## Sm$_{4}$RhIn (F-43m)
r2SCAN results
average volume per atom: 28 Å^3/atom

## Ti10Ga3As3 (P-62m)
r2SCAN results
average volume per atom: 16 Å^3/atom

## ilmenite-type LiNbO$_{3}$
HSE06+D3 results
average volume per atom: 11 Å^3/atom
measured: volume 11.26 Å³/atom (diffraction)

## Ag$_{2}$InAlSe$_{4}$ (I-4)
r2SCAN results
average volume per atom: 26 Å^3/atom

## V$_{2}$MnB$_{2}$ (P4/mbm)
r2SCAN results
average volume per atom: 9 Å^3/atom

## YZr$_{3}$Al$_{8}$ (P3m1)
r2SCAN results
average volume per atom: 18 Å^3/atom

## dolomite CaMg(CO$_{3}$)$_{2}$
r2SCAN results
average volume per atom: 11 Å^3/atom
measured: volume 10.69 Å³/atom (diffraction)

## Ag$_{2}$SnTeS$_{2}$ (Cmc2$_{1}$)
HSE06+D3 results
average volume per atom: 26 Å^3/atom

## Sm$_{5}$Pt$_{2}$Te$_{2}$ (Cmce)
r2SCAN results
average volume per atom: 28 Å^3/atom

## PbPdF$_{4}$ (I4/mcm)
PBE0 results
average volume per atom: 16 Å^3/atom

## ZnMn2Te4 (Fd-3m)
r2SCAN results
average volume per atom: 27 Å^3/atom

## Ti$_{2}$GaGe$_{3}$ (Amm2)
r2SCAN results
average volume per atom: 16 Å^3/atom

## SrH$_{2}$Cl$_{4}$ (Fdd2)
r2SCAN results
average volume per atom: 22 Å^3/atom

## C15 CsBi$_{2}$
r2SCAN results
average volume per atom: 39 Å^3/atom

## Hf$_{3}$SnO (Cmcm)
r2SCAN results
average volume per atom: 17 Å^3/atom

## TiV$_{5}$C$_{6}$ (C2/m)
r2SCAN results
average volume per atom: 9 Å^3/atom